First-principles data

1. ZnTe [P6₃/mmc], under an applied pressure of 4 GPa: DFT-r2SCAN unit-cell parameter a 4.415 Å, c-axis length 6.343 Å, crystal density 5.987 g cm⁻³, mean nearest-neighbor separation 2.549 Å; vs measured: ZnTe (zincblende, F-43m) at ambient pressure: density = 5.7 g/cm³
2. Nb₂SeS [Fmm2]: DFT (LDA) (remark: doubtful: it includes the strain energy of another functional's geometry) formation energy -0.9 eV/atom
3. AlIn₃P₂Sb₂ [P-4m2]: DFT-r2SCAN cell volume per atom 28 Å3/atom
4. Pt₂Sn₂VS₁₀ [P-3m1]: r2SCAN+D3(BJ) (remark: doubtful: it includes the strain energy of another functional's geometry) formation energy -0.6 eV/atom
5. CoLa₂MgC [P4/mmm]: DFT-r2SCAN calculated E_gap 0.0 eV
6. PdCo [R-3m], under an applied pressure of 9 GPa: r2SCAN-L density of electronic states g(E) within roughly 0.2 eV on either side of the Fermi level 1.036 states/eV per atom, mean carrier speed at the Fermi energy 3.677 10⁵ m/s, spin polarisation in the vicinity of the Fermi level -74.86 %, largest local magnetic moment (spin contribution) 1.917 Bohr magnetons; vs measured: PdCo (phase not stated) at ambient pressure: ordered moment = 2 μB (for Co, neutron diffraction)
7. C₂₆H₈Br₂F₁₄N₂O₄ [P-1]: DFT (LDA) formation energy -0.8 eV/atom
8. CsCl-type PuS: SevenNet-l3i5 (machine-learned potential) longitudinal wave speed cL in a polycrystal 2.747 km s⁻¹, transverse wave speed cT in a polycrystalline solid 1.536 km s⁻¹, Debye temperature (elastic) 182.4 K
9. CuAu₂Ge₄ [R-3m]: DFT-r2SCAN formation energy 0.2 eV/atom
10. 1T-NbSe₂ [P-3m1], shear strain of +4.5% between the [0001] and [11-20] directions: DFT (LDA) calculated E_gap 0.0 eV; vs measured: unstrained NbSe2 (2H, P63/mmc): band gap = 0 eV (a metal, no gap)
11. Al₆Cu₂CoIr [P3m1]: PET-OMat-S (machine-learned potential) C44 71.13 GPa, ν (Hill average) 0.256, longitudinal wave speed cL in a polycrystal 6.080 km s⁻¹, transverse wave speed cT in a polycrystalline solid 3.480 km s⁻¹, Debye temperature (elastic) 467.9 K
12. C₁₃H₁₁Br₂N₂Sb [Cm], +2% (001) biaxial strain: PET-MAD-S 1.6 (machine-learned potential) cell volume per atom 13 Å3/atom; vs measured: unstrained C13H11Br2N2Sb (Cm): volume = 12.23 Å³/atom (120 K, diffraction)
13. HgAg₂SiS₂Se₂ [C2]: vdW-DF3-opt2 calculated lowest direct bandgap 0.417 eV
14. CuNa₂SbS₄ [I-42m]: DFT-PBEsol (remark: doubtful) directionally averaged hole effective mass (harmonic mean) 0.802 m_0
15. Ag₃Ir₃Ru₂ [Pmm2]: DFT-HSE06 calculated E_gap 0.0 eV
16. Bi₄Y₂O₉ [C2/m]: DFT-r2SCAN (remark: doubtful) directionally averaged hole effective mass (harmonic mean) 2.567 m_0
17. CBrN [R3m], on the lattice of CIN: HISS+SOC calculated E_gap 7.3 eV
18. GeP [P-3m1]: rev-vdW-DF2 cell volume per atom 20 Å3/atom; vs measured: GeP (C2/m): volume = 20.75 Å³/atom (90 K, diffraction)
19. NaHgTe [C2/m]: DFT (LDA) me* 0.26 m_0
20. ZrTeSe4 [C2/m], +3% biaxial strain in the (100) plane, other dimensions held: evGW0@r2SCAN calculated E_gap 1.0 eV
21. PbMo6C3Ge4 [R3m]: DFT-PBEsol density of electronic states g(E) within roughly 0.4 eV on either side of the Fermi level 0.734 states/eV per atom
22. CuNi₄Pt₃ [I4/mmm], under an applied pressure of 15 GPa: DFT-HSE06 (remark: doubtful) net spin moment 0.5 μB/atom
23. Te₃As₄ [R-3m], (0001)-plane biaxial strain: +2.4%, cell clamped out of plane: r2SCAN+D3(BJ) mean nearest-neighbor separation 2.805 Å, minimum first-shell distance around As 2.642 Å, first-shell As bond distance (max.) 3.000 Å
24. ZnCu₄Hf [F-43m], -1.5% strain along the [110] axis, no transverse cell relaxation: DFT-r2SCAN calculated E_gap 0.0 eV
25. Bi-IV [Cmce], +4.5% uniaxial strain along [001]: DFT-PBEsol calculated E_gap 0.0 eV; vs measured: Bi (phase not stated): band gap = 0.8 eV (monolayer, planar honeycomb bonded to SiC(0001), topologically nontrivial gap)
26. Al₁₂NiCu [R-3]: DFT-PBEsol cell volume per atom 15 Å3/atom
27. C₄H₁₀N₄S₂ [P-1], under an applied pressure of 4 GPa: r2SCAN+D3(BJ) (remark: doubtful) me* 2.12 m_0
28. BiSn₂Pd₈ [C2/m], -1.6% axial strain in the [100] direction: DFT-PBEsol cell volume per atom 16 Å3/atom
29. HfCu₂SSe₂ [C2/m]: DFT-r2SCAN unit-cell parameter a 18.77 Å, cell length b 3.818 Å, c-axis length 6.791 Å, crystal density 6.801 g cm⁻³, mean nearest-neighbor separation 2.397 Å, conventional unit cell angle β 96.08 °
30. Co₄TaCa₂Si₃ [P-4m2], in the Ca₂TaIr₄Si₃ lattice: MS2 density of electronic states g(E) within roughly 0.2 eV on either side of the Fermi level 0.674 states/eV per atom
31. Hg2Be2S3Te [P4mm]: DFT-HSE06 density of electronic states g(E) within roughly 0.2 eV on either side of the Fermi level 0.184 states/eV per atom
32. Al₄CO₄ [Cmc2₁], +2% (001) biaxial strain: DFT-r2SCAN (remark: doubtful: two programs disagree under PBEsol) elastic strain energy 7.624 meV atom⁻¹